First-principles data

Crystal & Space group & System & Method & Remark & Result & experimental value \\
\hline
1T-TaSe$_{2}$ & - & - & DFT (LDA) & - & volume 20.3 Å^3/atom & TaSe2 (P63/mmc): volume 21.75 Å³/atom (diffraction) \\
SiSn & Pmma & uniaxial strain ε = -3% along [010] & DFT-PBE & - & E$_{strained}$ − E$_{unstrained}$ 7.951 meV per atom; σ (uniaxial, tension positive) -2.991 GPa & - \\
Mg$_{2}$CaSn$_{2}$S$_{5}$ & I4/mmm & - & DFT-PBE & - & unit-cell parameter a 3.994 angstrom; unit cell dimension c 27.76 angstrom; crystallographic density D$_{x}$ 3.648 g/cm3; average nearest-neighbor distance 2.657 angstrom & - \\
NbAs & I4$_{1}$md & - & DFT-PBEsol & without LO-TO splitting & highest Γ-point phonon frequency 268 cm-1 & highest zone-centre phonon 275 cm⁻¹ (body-centred tetragonal, non-centrosymmetric (C4v), single crystal, 300 K, Raman spectroscopy) \\
CdZn$_{3}$S$_{3}$Se & Cm & biaxially strained by +0.8% in the (001) plane & DFT (LDA) & - & calculated minimum vertical band gap 1.203 eV & - \\
GeSi$_{2}$O$_{6}$ & C222 & pressure: 12 GPa & hybrid DFT (HSE06) & - & calculated minimum vertical band gap 6.732 eV & - \\
InGa$_{5}$P$_{3}$As$_{3}$ & Pm & uniaxial strain ε = -3% along [100] & HSE06@PBE & - & calculated minimum vertical band gap 1.556 eV & - \\
BiSb$_{3}$Se$_{6}$ & - & 2D sheet & HSE06@PBE & - & electron affinity (EA) 4.68 eV & - \\